9R-barium ruthenate | r²SCAN | volume 14 Å³ per atom [measured: volume 13.78 Å³/atom (diffraction)]
trigonal Ge4 Mg5 Te9 (P3̄m1) | HSEsol | volume 26 Å³ per atom
Ta2Cr4Si5 (Ibam) | r²SCAN | volume 13 Å³ per atom
tetragonal As4 In6 Mg1 Se4 (P4̄2m) | r2SCAN+rVV10 | volume 28 Å³ per atom
tetragonal Cu3 Ge1 Se4 (I4̄2m) | r²SCAN | volume 21 Å³ per atom
tetragonal ordered ZnGe₀.₅Si₀.₅P₂ (I4̄) | HSE06 | volume 20 Å³ per atom
hexagonal Cs1 Pb1 Sb1 (P6₃mc) | r2SCAN+rVV10 | volume 42 Å³ per atom
tetragonal Ca1 Rb2 Sn1 Te4 (I4̄2m) | r2SCAN+rVV10 | volume 37 Å³ per atom